Relaxed structures from a DFT study of Pt on Zr's site in ZrO2 (Pca21)

They can include metastable forms and reference structures, such as a clean host or a free molecule. Learned potentials proposed many of the starting structures, and made any amorphous part.

A periodic cell (O64PtZr31, charge -2), relaxed in r2SCAN with forces of up to 0.17 eV/Å left:
96
Lattice="10.5722 0 0 5.2861 -10.1442 0 5.2861 0 -10.1948" pbc="T T T"
Pt 10.89 -8.719 -9.987
O 14.634 -9.965 -8.976
O 19.927 -9.833 -9.024
O 11.988 -0.19 -8.972
O 6.678 -0.075 -8.994
O 11.956 -5.312 -8.879
O 17.261 -5.272 -8.908
O 14.612 -4.874 -8.912
O 9.327 -4.849 -8.92
O 16.537 -7.961 -8.362
O 5.993 -2.856 -8.376
O 11.284 -2.894 -8.39
O 8.612 -2.161 -8.363
O 13.921 -2.138 -8.366
O 13.835 -7.256 -8.335
O 8.626 -7.206 -8.293
Zr 18.347 -8.962 -7.717
Zr 15.683 -6.247 -7.651
Zr 7.763 -3.886 -7.665
Zr 13.051 -3.882 -7.65
Zr 10.408 -1.18 -7.705
Zr 5.123 -1.107 -7.746
Zr 13.04 -8.976 -7.609
Zr 10.381 -6.28 -7.545
O 11.181 -8.125 -7.342
O 14.479 -9.963 -6.435
O 9.172 -9.946 -6.446
O 6.489 -5.259 -6.371
O 9.152 -4.891 -6.376
O 14.435 -4.868 -6.368
O 6.587 -0.319 -6.406
O 11.82 -0.195 -6.448
O 11.815 -5.278 -6.328
O 4.598 -2.176 -5.862
O 9.891 -2.196 -5.863
O 7.261 -7.969 -5.843
O 15.193 -7.23 -5.828
O 7.256 -2.938 -5.795
O 12.513 -2.885 -5.836
O 12.742 -8.111 -5.466
O 9.864 -7.113 -5.538
Zr 16.037 -8.974 -5.17
Zr 10.806 -8.894 -5.22
Zr 13.407 -1.167 -5.162
Zr 8.05 -6.259 -5.053
Zr 5.444 -3.864 -5.103
Zr 10.74 -3.882 -5.073
Zr 8.115 -1.2 -5.132
Zr 13.419 -6.251 -5.043
O 9.342 -9.93 -3.903
O 14.649 -9.947 -3.903
O 6.692 -0.213 -3.865
O 11.979 -0.173 -3.934
O 12.009 -5.256 -3.8
O 6.706 -5.24 -3.79
O 9.346 -4.868 -3.806
O 14.662 -4.896 -3.811
O 5.987 -7.96 -3.342
O 5.992 -2.866 -3.279
O 11.282 -2.89 -3.26
O 3.356 -2.193 -3.329
O 8.657 -2.22 -3.332
O 11.233 -7.985 -3.216
O 8.566 -7.224 -3.163
O 13.93 -7.213 -3.173
Zr 7.723 -9.016 -2.59
Zr 13.049 -8.972 -2.618
Zr 10.381 -6.277 -2.559
Zr 7.773 -3.865 -2.552
Zr 5.119 -1.138 -2.621
Zr 5.148 -6.302 -2.509
Zr 13.055 -3.876 -2.538
Zr 10.415 -1.137 -2.54
O 14.287 -10.126 -1.458
O 1.454 -0.455 -1.465
O 9.196 -9.906 -1.32
O 11.781 -5.292 -1.273
O 3.866 -4.9 -1.275
O 9.134 -4.876 -1.262
O 6.461 -0.188 -1.312
O 6.505 -5.239 -1.247
O 7.196 -7.945 -0.776
O 4.562 -2.194 -0.768
O 12.525 -7.984 -0.699
O 4.592 -7.219 -0.67
O 9.85 -7.232 -0.67
O 1.98 -2.975 -0.664
O 7.218 -2.872 -0.726
O 9.889 -2.206 -0.721
Zr 2.813 -1.163 -0.074
Zr 8.101 -1.152 -0.065
Zr 10.734 -8.958 -0.049
Zr 8.056 -6.257 -0.013
Zr 13.397 -6.274 -0.003
Zr 5.423 -3.891 -0.01
Zr 10.743 -3.902 -0.014

A periodic cell (O64PtZr31, charge -3, atomic moments summing to 1 μB), relaxed in r2SCAN with forces of up to 0.21 eV/Å left:
96
Lattice="10.5722 0 0 5.2861 -10.1442 0 5.2861 0 -10.1948" pbc="T T T"
Zr 16.026 -3.88 -10.179
Zr 8.083 -1.165 -10.178
Zr 13.352 -1.2 -10.16
O 14.633 -9.965 -8.948
O 19.801 -10.025 -8.911
O 11.964 -5.291 -8.907
O 17.259 -5.276 -8.896
O 9.319 -4.852 -8.915
O 14.629 -4.894 -8.908
O 11.925 -0.222 -8.948
O 6.768 -0.288 -8.834
O 16.557 -7.975 -8.387
O 13.906 -7.274 -8.388
O 11.284 -2.901 -8.364
O 13.934 -2.257 -8.368
O 8.611 -7.226 -8.346
O 5.98 -2.896 -8.347
O 8.66 -2.221 -8.333
O 11.262 -7.992 -7.902
Zr 12.991 -8.978 -7.667
Zr 18.376 -8.993 -7.742
Zr 15.686 -6.275 -7.664
Zr 10.393 -1.191 -7.676
Zr 5.127 -1.099 -7.731
Zr 10.371 -6.283 -7.611
Zr 7.746 -3.899 -7.64
Zr 13.041 -3.912 -7.641
O 14.446 -9.97 -6.412
O 9.173 -9.928 -6.378
O 6.468 -5.262 -6.35
O 14.425 -4.882 -6.363
O 11.827 -0.213 -6.417
O 11.786 -5.278 -6.337
O 9.111 -4.894 -6.341
O 6.507 -0.214 -6.337
O 7.257 -7.962 -5.932
O 15.139 -7.264 -5.869
O 7.224 -2.88 -5.809
O 12.511 -2.891 -5.807
O 4.574 -2.17 -5.823
O 9.88 -2.187 -5.817
O 9.862 -7.201 -5.696
O 12.599 -8.029 -5.623
Zr 16.057 -8.957 -5.182
Zr 10.749 -8.935 -5.131
Zr 8.035 -6.305 -5.052
Zr 13.397 -6.259 -5.076
Zr 5.443 -3.861 -5.095
Zr 10.725 -3.889 -5.082
Zr 8.094 -1.165 -5.122
Zr 13.394 -1.171 -5.126
O 14.647 -9.911 -3.869
O 11.966 -0.141 -3.871
O 9.345 -9.947 -3.843
O 12.013 -5.254 -3.8
O 6.751 -5.168 -3.812
O 9.37 -4.878 -3.799
O 14.667 -4.896 -3.816
O 6.701 -0.2 -3.819
O 6.132 -7.754 -3.578
O 11.275 -2.873 -3.262
O 5.983 -2.849 -3.26
O 3.337 -2.179 -3.284
O 8.645 -2.192 -3.324
O 11.26 -7.969 -3.227
O 8.661 -7.259 -3.244
O 13.943 -7.24 -3.225
Zr 7.722 -8.956 -2.55
Zr 13.038 -8.961 -2.58
Zr 5.111 -1.15 -2.557
Zr 5.143 -6.292 -2.522
Zr 10.41 -6.251 -2.545
Zr 7.779 -3.857 -2.546
Zr 13.049 -3.866 -2.533
Zr 10.389 -1.148 -2.545
O 8.946 -0.002 -1.38
O 9.168 -9.909 -1.288
O 11.797 -5.265 -1.265
O 6.513 -5.232 -1.277
O 9.15 -4.87 -1.27
O 3.867 -4.809 -1.279
O 1.391 -0.443 -1.344
O 6.448 -0.178 -1.279
Pt 5.416 -8.914 -0.88
O 7.341 -7.891 -0.8
O 12.544 -7.978 -0.711
O 9.916 -7.212 -0.696
O 4.578 -7.052 -0.67
O 1.967 -2.953 -0.654
O 7.206 -2.898 -0.716
O 4.581 -2.17 -0.715
O 9.868 -2.217 -0.732
Zr 10.715 -8.954 -0.029
Zr 8.09 -6.238 -0.003
Zr 13.387 -6.247 -0.001
Zr 5.423 -3.894 -0.009

A periodic cell (O64PtZr31, charge -3, atomic moments summing to 1 μB), relaxed in r2SCAN with forces of up to 0.17 eV/Å left:
96
Lattice="10.5722 0 0 5.2861 -10.1442 0 5.2861 0 -10.1948" pbc="T T T"
Pt 10.986 -8.555 -9.913
O 14.61 -9.953 -8.981
O 11.938 -0.216 -8.977
O 19.827 -9.952 -8.937
O 11.955 -5.3 -8.887
O 17.262 -5.275 -8.915
O 9.324 -4.863 -8.932
O 14.621 -4.89 -8.914
O 6.682 -0.146 -8.931
O 16.53 -7.983 -8.352
O 5.989 -2.878 -8.364
O 11.272 -2.907 -8.364
O 8.619 -2.18 -8.37
O 13.921 -2.209 -8.365
O 13.829 -7.258 -8.325
O 8.609 -7.221 -8.29
Zr 18.349 -9 -7.723
Zr 15.684 -6.26 -7.663
Zr 7.765 -3.895 -7.672
Zr 13.049 -3.906 -7.654
Zr 10.391 -1.183 -7.716
Zr 5.106 -1.12 -7.726
Zr 13.01 -8.993 -7.617
Zr 10.391 -6.325 -7.586
O 11.133 -8.197 -7.322
O 11.819 -0.217 -6.452
O 9.165 -9.962 -6.404
O 14.471 -9.975 -6.437
O 6.495 -5.274 -6.379
O 9.167 -4.899 -6.396
O 14.444 -4.879 -6.372
O 6.576 -0.334 -6.368
O 11.821 -5.312 -6.34
O 9.887 -2.201 -5.853
O 7.268 -7.986 -5.836
O 15.191 -7.237 -5.832
O 7.263 -2.95 -5.791
O 12.519 -2.911 -5.819
O 4.592 -2.193 -5.841
O 9.88 -7.112 -5.558
O 12.733 -8.106 -5.478
Zr 16.041 -8.979 -5.183
Zr 10.803 -8.906 -5.203
Zr 8.067 -6.265 -5.074
Zr 13.418 -6.257 -5.051
Zr 5.452 -3.88 -5.107
Zr 10.739 -3.898 -5.094
Zr 8.113 -1.203 -5.122
Zr 13.4 -1.184 -5.148
O 9.352 -9.941 -3.894
O 14.649 -9.941 -3.899
O 11.969 -0.185 -3.938
O 12 -5.257 -3.808
O 6.722 -5.234 -3.801
O 9.346 -4.853 -3.816
O 14.658 -4.892 -3.822
O 6.699 -0.207 -3.848
O 5.988 -7.948 -3.38
O 5.985 -2.866 -3.278
O 11.268 -2.881 -3.268
O 3.348 -2.18 -3.303
O 8.642 -2.199 -3.31
O 11.243 -7.981 -3.203
O 8.61 -7.229 -3.236
O 13.928 -7.208 -3.173
Zr 7.738 -8.999 -2.623
Zr 13.058 -8.971 -2.603
Zr 10.38 -6.271 -2.561
Zr 5.125 -1.137 -2.603
Zr 5.156 -6.293 -2.514
Zr 7.771 -3.86 -2.544
Zr 13.04 -3.868 -2.545
Zr 10.418 -1.123 -2.531
O 14.312 -10.1 -1.433
O 1.429 -0.394 -1.45
O 9.195 -9.896 -1.324
O 11.789 -5.275 -1.28
O 6.496 -5.2 -1.259
O 9.132 -4.876 -1.269
O 3.858 -4.829 -1.289
O 6.475 -0.177 -1.309
O 7.311 -7.841 -0.966
O 12.543 -7.987 -0.684
O 9.897 -7.208 -0.66
O 4.595 -7.114 -0.703
O 1.96 -2.943 -0.674
O 7.211 -2.861 -0.716
O 4.565 -2.159 -0.742
O 9.884 -2.206 -0.721
Zr 2.783 -1.131 -0.066
Zr 10.73 -8.954 -0.05
Zr 8.042 -6.272 -0.011
Zr 13.412 -6.259 -0.021
Zr 5.417 -3.872 -0.011
Zr 10.737 -3.899 -0.007
Zr 8.113 -1.137 -0.041
